Calculated properties

| formula | space group | system | lab value | method | remark | result |
|---|---|---|---|---|---|---|
| La4Ni3O10 | I4/mmm | +0.8% (001) biaxial strain | - | GGA-PBEsol | doubtful | spin polarization ratio near the Fermi energy -13.67 %; maximum spin magnetic moment on a single atom 0.245 μ_B |
| HgGeNAs | P3m1 | - | - | B3LYP | - | theoretical band gap 0.00 eV |
| LuAlO3 | P63/mmc | - | - | HSE06@PBE | - | theoretical band gap 5.50 eV |
| LaYTa2S8 | Cm | - | - | GGA-PBE | - | mh* (harmonic average over directions) 2.263 m0 |
| cubic NiCr2O4 | - | - | volume = 10.24 Å³/atom (302 K, diffraction) | GGA-PBE | - | cell volume per atom 10.4 Å³ per atom |
| 3R-CuInO2 | - | - | volume = 13.60 Å³/atom (diffraction) | GGA-PBEsol | - | cell volume per atom 13.7 Å³ per atom |
| Ga2NP | P3m1 | -0.5% (0001) biaxial strain | - | GGA-PBEsol | - | average DOS within approximately ±0.2 eV of the Fermi level 0.084 states/eV per atom; ΔE vs. the undeformed cell 0.596 meV per atom; mean in-plane stress σ∥ (positive = tensile) -1.184 GPa |
| CaI2 | - | 2D slab | - | r2SCAN meta-GGA | - | ionization potential (IP) 7.00 eV |
| HfTa2MoC4 | R3m | - | - | rVV10 | doubtful: it includes the strain energy of another functional's geometry | enthalpy of formation -0.49 eV atom⁻¹ |
| hcp Ti | - | - | a = 2.95, c = 4.68 Å (hcp (α), 293 K, X-ray diffraction), density = 4.506 g/cm³ (α) | GGA-PBE | - | lattice constant a 2.939 Å; unit cell dimension c 4.651 Å; D_calc 4.570 g/cc; mean distance to the closest neighbouring atom 2.879 Å; shortest Ti–X distance (X in the first shell) 2.879 Å; distance from Ti to its farthest first-shell neighbor 2.939 Å |
| NiAg3 | P4/mmm | under uniaxial strain of -0.5% in the [110] direction | - | EAM (force field) | - | lowest zone-center optical phonon frequency (negative if imaginary) 83.12 cm⁻¹ |
| Zn5Sb | R32 | - | - | GGA-PBEsol | - | average DOS within approximately ±0.2 eV of the Fermi level 0.284 states/eV per atom |
| BaLaNi2S6 | Fm-3m | on the lattice of CaLaNi2S6 | - | GGA-PBEsol | - | net spin moment 0.00 μB/atom |
| Mn3Co2Al3 | P-6m2 | - | - | SevenNet-0 (machine-learned potential) | - | cell volume per atom 13.4 Å³ per atom |
| ordered IrGe0.25Si0.75 | R3 | - | - | PET-OMat-S (machine-learned potential) | - | enthalpy of formation -0.46 eV atom⁻¹ |
| BaTiO3 | Amm2 | - | volume = 12.87 Å³/atom (diffraction) | SCAN | - | cell volume per atom 13.0 Å³ per atom |
| GaN | - | - | band gap = 3.5 eV (wurtzite) | r²SCAN+D3(BJ) | - | theoretical band gap 2.37 eV |
| TaVO5 | P21/m | - | TaVO5 (Pnma): volume = 16.19 Å³/atom (diffraction) | GGA-PBE | - | cell volume per atom 13.3 Å³ per atom |
| GaB5N4Sb2 | Amm2 | - | - | PBE+D3(BJ) | - | average DOS within approximately ±0.4 eV of the Fermi level 0.308 states/eV per atom |
| Mg2SiO4 | Pbam | under 7.5 GPa | - | MACE-MPA-0 (machine-learned potential) | - | ΔH relative to Pnma 102.4 meV per atom |
| ordered Hf0.5Zr0.5O2 | P21/m | - | - | PET-OMat-S (machine-learned potential) | - | cell volume per atom 11.9 Å³ per atom |
| B2 MgAg | Pm-3m | - | - | GGA-PBEsol | - | average DOS within approximately ±0.2 eV of the Fermi level 0.279 states/eV per atom; average Fermi velocity 12.71 10⁵ m/s; Drude plasma energy ħω_p averaged over directions 8.507 eV; ρ0λ averaged over transport directions 9.123 10⁻¹⁶ Ω m² |
| AlSb | - | +1.5% (001) biaxial strain | unstrained AlSb (zincblende, F-43m): band gap = 1.58 eV (300 K) | PBE0@PBE | - | theoretical band gap 2.18 eV |
| ordered InAs0.5P0.5 | P3m1 | -1% (0001) biaxial strain | - | r2SCAN meta-GGA | - | cell volume per atom 26.7 Å³ per atom |